InN4Sc2Y [Cmmm] was studied in GGA-PBEsol, where its K0 equals 191 GPa.
Within r2SCAN+rVV10, Nb2NiSi2 [Immm] is found to have a volume per atom of 14.1 Å^3/atom.
Within evGW@r2SCAN, ZnTlAlSe3Te [P1] (-1.5% biaxial strain in the (001) plane) is found to have a computed minimum direct band gap of 1.518 eV.
Ti4Pt [R-3m] was studied in PET-OMat-S (machine-learned potential), where its formation energy from the elements equals -0.46 eV/atom.
Within PET-OMat-S (machine-learned potential), Cd2Hg2Se5Zn [R3m] is found to have a volume per atom of 29.0 Å^3/atom.
CO3Sr [R3m] (+2% uniaxial strain parallel to [1-100]) was studied in HSE12s, where its computed bandgap energy equals 6.70 eV.
Within MACE-MPA-0 (machine-learned potential), CaTa2O6 [P4/mmm] is found to have a Voigt–Reuss–Hill shear modulus of 86.15 GPa, an aggregate Young's modulus Y (VRH) of 225.3 GPa, a C11 of 385.8 GPa, a C12 of 69.12 GPa, a C13 of 108.8 GPa and a C33 of 418.6 GPa.
Within GGA-PBEsol, As2Ca2O7 [P-1] (remark: without LO-TO splitting) is found to have a highest phonon wavenumber at q = 0 (without LO–TO splitting) of 866 cm⁻¹.
Within HISS, Mg2MoO8Sc2W [C2/m] (remark: not the ground state; doubtful) is found to have a direction-averaged hole mass mh (harmonic mean) of 1.129 mₑ.
CCuS2W2 [P3m1] (keeping the Nb2CuCS2 lattice) was studied in r2SCAN meta-GGA, where its mean NN distance equals 2.231 Å and its mean first-shell distance ⟨R⟩ for the W site equals 2.290 Å.
Within rMS-RPBEl, bcc Au is found to have a computed bandgap energy of 0.00 eV. In the lab, Au (Fm-3m) shows a band gap of 0 eV (a metal, no gap).
LaO4Ta [Cmc21] (under biaxial strain of -1.5% in the (100) plane) was studied in GGA-PBEsol, where its E_strained − E_unstrained equals 4.126 meV/atom and its direction-averaged in-plane stress σip (positive for tension) equals -3.321 GPa.
Within HSE06 hybrid DFT, RbLiHgTe2 [I-4m2] is found to have a computed minimum direct band gap of 1.357 eV.
Ag2BaCaSn2 [Imm2] (biaxially strained by -2.25% in the (100) plane, cell otherwise fixed) was studied in GGA-PBEsol, where its density of electronic states g(E) within roughly 0.2 eV on either side of the Fermi level equals 0.358 states/eV per atom, its E_strained − E_unstrained equals 9.221 meV/atom and its direction-averaged in-plane stress σip (positive for tension) equals -2.663 GPa.
Within HSE06 hybrid DFT, CaInLaZn [F-43m] is found to have a density of electronic states g(E) within roughly 0.2 eV on either side of the Fermi level of 0.363 states/eV per atom and an average Fermi velocity of 5.965 10⁵ m/s.
AlBa2Zn3 [Cm] was studied in HSE06 hybrid DFT (remark: doubtful: it includes the strain energy of another functional's geometry), where its formation energy from the elements equals -0.17 eV/atom.
Within r2SCAN meta-GGA, InPtRhZr [I-4m2] is found to have a density of electronic states g(E) within roughly 0.2 eV on either side of the Fermi level of 0.302 states/eV per atom, an average Fermi velocity of 2.920 10⁵ m/s, an isotropically averaged Drude plasma energy of 2.109 eV, an ωp ∥ c of 2.650 eV, a direction-averaged resistivity scaling figure of merit (ρ0λ) of 49.33 10⁻¹⁶ Ω m² and a ρλ figure of merit for c-axis transport of 35.24 10⁻¹⁶ Ω m².
Within DFT-LDA, CaF6Ti [Fm-3m] (+2% uniaxial strain parallel to [110]) is found to have a computed minimum direct band gap of 4.870 eV.
Within rVV10, Se8Sn3Te [R-3m] is found to have a minimum optical phonon frequency ω_min at the Γ point (imaginary modes negative) of 45.99 cm⁻¹.
Within r2SCAN meta-GGA, ZnAgCu [P3m1] (remark: doubtful) is found to have a room-temperature resistivity of 4.9 uOhm cm.
Within HISS, Al4P3Sb [I-42m] is found to have a computed bandgap energy of 2.04 eV.
HfO8SiSn2 [Cmmm] was studied in B1WC, where its computed minimum direct band gap equals 3.804 eV.
Ga2PoS4 [I4/m] was studied in DFT-LDA, where its volume per atom equals 22.7 Å^3/atom.
Al3Ca2Ge [P-6m2] was studied in HSE06 hybrid DFT, where its computed bandgap energy equals 0.00 eV.